Ge2IrNb2 in No. 127 / r²SCAN / electronic DOS in a window of about ±0.2 eV centered on the Fermi energy 0.773 states/eV per atom
InPd2Ta in No. 123 / HSE / minimum optical phonon frequency ω_min at the Γ point (imaginary modes negative) 71.94 cm-1
ordered Hf0.5Zr0.5C in No. 194 / r²SCAN / electronic DOS in a window of about ±0.4 eV centered on the Fermi energy 0.166 states/eV per atom
C4H5N3O2 in No. 1, pressurized to 2 GPa / r2SCAN+D3(BJ) / lattice constant a 3.596 Å / b 5.492 Å / cell parameter along the c axis 6.137 Å / mass per unit volume 1.794 g/cm3 / mean nearest-neighbour distance 1.169 Å / shortest center-to-vertex distance in the N coordination polyhedron 1.231 Å [expt.: C4H5N3O2 (P1): a = 3.898, b = 5.723, c = 6.267 Å (single crystal, 104.8 K, single-crystal X-ray diffraction, on the paper's own axes)]
AgF2H in No. 166, ε_biax = -1% in the (0001) plane / GGA-PBEsol (remark: doubtful) / directionally averaged hole effective mass (harmonic mean) 5.496 m_0
Nb4O7S in No. 146 / GGA-PBEsol / optical reflectivity at a wavelength of 589 nm 18.85 % / index of refraction at 589 nm 1.880 / 589 nm extinction coefficient 0.986 / index of refraction at 193 nm 2.504 / 193 nm extinction coefficient 1.600
BaPtIrGa2 in I-4m2 / MS0 / formation energy per atom -0.6 eV/atom
CaSnC2O6 in R-3 / GGA-PBEsol (remark: without LO-TO splitting) / maximum zone-center phonon frequency (no LO-TO splitting) 1410 cm-1